| compound | symmetry | system | measured | functional | remark | result |
|---|---|---|---|---|---|---|
| hcp Ag | - | (0001) in-plane biaxial strain of +0.5% | - | DFT (r2SCAN) | doubtful | energy relative to the unstrained cell 0.378 meV/atom |
| trigonal HfWCN | #156 | - | - | DFT-PBE | - | formation energy -0.60 eV per atom |
| zinc-blende CdSe | F-43m | - | a = 6.08 Å (zincblende, 300 K), density 5.674 g/cm³ (sphalerite) | DFT-PBEsol | - | lattice constant a 6.090 Å; density 5.627 g/cm³; mean distance to the nearest neighbour 2.637 Å; mean distance from Cd to its 4 nearest neighbours 2.637 Å |
| hexagonal HfNbN₂ | #187 | - | - | DFT-PBEsol | - | resistivity times mean free path, ρλ (mean over directions) 13.73 10⁻¹⁶ Ω m²; resistivity times mean free path, ρλ (in the basal plane) 10.75 10⁻¹⁶ Ω m²; resistivity times mean free path, ρλ (along c) 30.89 10⁻¹⁶ Ω m²; Poisson's ratio (Hill average) 0.238; longitudinal speed of sound in a polycrystal 6.944 km/s; transverse speed of sound in a polycrystal 4.070 km/s |
| Mo2RuCu | P4mm | on the lattice of Ti2RuCu | - | DFT (LDA) | - | density of states within about 0.2 eV of the Fermi level 1.080 states/eV per atom; mean Fermi velocity 2.440 10⁵ m/s |
| tetragonal TaMo₃ | #123 | - | - | DFT-PBEsol | - | Drude plasma energy (mean over directions) 7.790 eV; Drude plasma energy (in the basal plane) 7.780 eV; Drude plasma energy (along c) 7.809 eV; resistivity times mean free path, ρλ (mean over directions) 7.170 10⁻¹⁶ Ω m²; resistivity times mean free path, ρλ (in the basal plane) 7.191 10⁻¹⁶ Ω m²; resistivity times mean free path, ρλ (along c) 7.126 10⁻¹⁶ Ω m² |
| rock-salt SrS | Fm-3m | +1.5% shear strain between [001] and [110] | - | DFT-PBE | - | hole mass (harmonic mean over directions) 0.523 m_e; energy relative to the unstrained cell 0.525 meV/atom; shear stress 0.402 GPa |
| β-Sn | - | (001) in-plane biaxial strain of +2.4% | unstrained Sn (I41/amd): volume 27.06 Å³/atom (298 K, diffraction) | DFT (r2SCAN) | - | volume 28.2 Å³ per atom |
| tetragonal Nb₂Si₂C₃ | #139 | - | - | optB88-vdW | - | volume 11.5 Å³ per atom |
| B2 IrAl | #221 | under 5 GPa pressure | - | DFT-PBEsol | - | volume 13.1 Å³ per atom |
| rhombohedral Ca₂PI | #166 | - | volume 29.75 Å³/atom (diffraction) | BLYP+D3(BJ) | - | volume 28.1 Å³ per atom |
| B3As2Sb | P3m1 | - | - | DFT (r2SCAN) | - | volume 15.2 Å³ per atom |